Computed values

Janus PtSSe (space group P3m1), 2D form, 3 layers
functional: DFT-LDA
remark: doubtful
density of electronic states g(E) within roughly 0.2 eV on either side of the Fermi level: 0.161 states/eV per atom

tetragonal ordered InTe<sub>0.5</sub>Se<sub>0.5</sub> (space group P4/mmm), (110) slab, 15.3 Å film
functional: GGA-PBE
work function: 4.31 eV

trigonal ordered Al<sub>0.625</sub>Ga<sub>0.375</sub>Te<sub>0.25</sub>Se<sub>0.375</sub>S<sub>0.375</sub> (space group P3m1)
functional: PET-OMat-S+D3(BJ) (machine-learned potential)
bulk modulus: 31 GPa

cubic NiMoWTi (space group F-43m)
functional: GGA-PBE
volume per atom: 14.8 Å3/atom

CdHgSTe (space group R3m), Sb substituting for Te, 1 in 7
functional: HSE
remark: doubtful
total magnetic moment per cell: 2.996 μ_B

cubic ordered Al<sub>0.75</sub>In<sub>0.25</sub>As (space group P-43m)
functional: PET-OMAD-S (machine-learned potential)
formation energy per atom: -0.36 eV per atom

PdLi, (11-20)-oriented slab, about 10 Å thick, with Zn for the outermost Li
functional: GGA-PBEsol
calculated band gap: 0.00 eV

SnGeSi2O8 (space group Cmm2)
functional: GGA-PBEsol
bulk modulus: 246 GPa

rhombohedral NaTlF<sub>2</sub> (space group R-3m), lead dopant on a sodium site (Pb<sub>Na</sub>), 1 in 7
functional: DFT-LDA
remark: doubtful: it includes the strain energy of another functional's geometry
substitution energy E<sub>sub</sub>: 2.12 eV

trigonal ordered W<sub>0.5</sub>Mo<sub>0.5</sub>SeS (space group P3m1), bismuth dopant on a sulfur site (Bi<sub>S</sub>) (site 2 of 4), 1 in 12
functional: GGA-PBE
remark: doubtful
total magnetic moment per cell: 0.394 μ_B
max. atomic spin moment m<sub>s</sub>: 0.097 μ_B

rhombohedral Al<sub>2</sub>YLaO<sub>6</sub> (space group R32), neutral lanthanum vacancy (V<sub>La</sub>), 40-atom cell, from the pure elements
functional: r²SCAN
remark: doubtful: it includes the strain energy of another functional's geometry
energy of formation: 13.97 eV

tetragonal Ti<sub>3</sub>Sr<sub>2</sub>BaO<sub>9</sub> (space group P4/mmm)
functional: r²SCAN
length of lattice vector a: 3.942 angstrom
cell length c: 11.82 angstrom

ScInSi2O7 (space group C2), N substituting for O (site 3 of 4), 4.76% N
functional: GGA-PBEsol
calculated width of the largest electronic gap close to E<sub>F</sub>: 2.087 eV
calculated ε(lowest unoccupied) − ε(highest occupied): 0.629 eV

cubic Ti<sub>2</sub>LaKO<sub>6</sub> (space group Fm-3m)
functional: GGA-PBE
volume per atom: 12.2 Å3/atom

orthorhombic Bi<sub>2</sub>Li<sub>9</sub>Sb (space group Immm)
functional: vdW-DF2
formation energy per atom: -0.57 eV per atom

rhombohedral InBP<sub>2</sub> (space group R3m), silicon dopant on a phosphorus site (Si<sub>P</sub>) (4-fold site), 1 in 14
functional: GGA-PBE
substitution energy E<sub>sub</sub>: 1.31 eV

cubic NbYBa<sub>2</sub>O<sub>6</sub> (space group Fm-3m)
functional: GGA-PBEsol
calculated band gap: 3.03 eV
observed: band gap 3.8 eV (powder, diffuse reflectance)

tetragonal Al<sub>2</sub>GaIn<sub>3</sub>Sb<sub>6</sub> (space group P-4m2), tin dopant on an indium site (Sn<sub>In</sub>) (site 1 of 2), 1 in 6
functional: r²SCAN
calculated width of the largest electronic gap close to E<sub>F</sub>: 0.302 eV
calculated ε(lowest unoccupied) − ε(highest occupied): 0.000 eV

monoclinic ordered Sn<sub>0.5</sub>Ge<sub>0.5</sub> (space group Pm), phosphorus dopant on a germanium site (P<sub>Ge</sub>) (next to 2 Ge and 2 Sn), 12.5% P
functional: GGA-PBEsol
length of lattice vector a: 5.994 angstrom
lattice parameter b: 4.403 angstrom
cell length c: 8.578 angstrom
⟨d<sub>NN</sub>⟩ (dopant site, 4-fold coordination): 2.539 angstrom
change in cell volume per atom: -0.676 %

PaSb2 (space group P4/nmm)
functional: GGA-PBEsol
remark: without LO-TO splitting
highest optical phonon frequency at Γ: 165 cm^-1

Cu2PdSn (space group P21/m), (010) surface, 4.4 Å film
functional: MACE-MPA-0 (machine-learned potential)
γ<sub>surf</sub>: 0.79 J/m^2

orthorhombic ordered Zr<sub>0.5</sub>Ti<sub>0.5</sub>O<sub>2</sub> (space group Pmma), (100) slab, 7.8 Å film
functional: TPSS
ionization energy: 6.68 eV

TiVO4 (space group Pmn21)
functional: DFT-LDA
density of electronic states g(E) within roughly 0.4 eV on either side of the Fermi level: 0.390 states/eV per atom
DOS spin polarization near E<sub>F</sub>: 63.02 %
max. atomic spin moment m<sub>s</sub>: 0.906 μ_B

tetragonal CuZrSiAs (space group P4/nmm), neutral copper vacancy (V<sub>Cu</sub>), 32-atom cell
functional: GGA-PBE
density of electronic states g(E) within roughly 0.4 eV on either side of the Fermi level: 0.191 states/eV per atom

W (space group Im-3m)
functional: r²SCAN
density of electronic states g(E) within roughly 0.4 eV on either side of the Fermi level: 0.418 states/eV per atom

tetragonal NbZrCN (space group P4/mmm), neutral carbon vacancy (V<sub>C</sub>), under +3.6% of biaxial strain in the (001) plane (on the ordered crystal's own axes), 32-atom cell, from the pure elements
functional: GGA-PBEsol
energy of formation: 0.01 eV

Cd2PI (space group P3m1), (11-20) surface, 10.9 Å film
functional: PBEsol+D3
conduction band minimum below the vacuum level: 4.04 eV

trigonal VNbC (space group P3m1)
functional: PET-OMat-S (machine-learned potential)
remark: without LO-TO splitting
highest optical phonon frequency at Γ: 614 cm^-1

tetragonal NiPdGe (space group P4/nmm), (100) slab, 9.1 Å film
functional: RPBE
density of electronic states g(E) within roughly 0.2 eV on either side of the Fermi level: 0.381 states/eV per atom

rhombohedral ordered In<sub>0.5</sub>Al<sub>0.5</sub>P<sub>0.5</sub>As<sub>0.5</sub> (space group R3m), (11-20) slab, 4.1 Å film
functional: GGA-PBE
γ<sub>surf</sub>: 0.44 J/m^2

monoclinic ordered Mg<sub>0.5</sub>Zn<sub>0.5</sub>O (space group C2/m), neutral oxygen vacancy (V<sub>O</sub>) (next to 4 Mg and 2 Zn), 24-atom cell
functional: r²SCAN
calculated width of the largest electronic gap close to E<sub>F</sub>: 1.793 eV
calculated ε(lowest unoccupied) − ε(highest occupied): 1.793 eV
observed: Mg0.5Zn0.5O (alloy): band gap 4.5 eV (film, metastable solid solution)

AgCu2Sn (space group P21/m), (010) surface, 4.5 Å film
functional: GGA-PBE
mean distance to the closest neighbouring atom: 2.669 angstrom
slab thickness between the outermost nuclei: 2.510 angstrom
shortest interatomic distance d<sub>min</sub>: 2.531 angstrom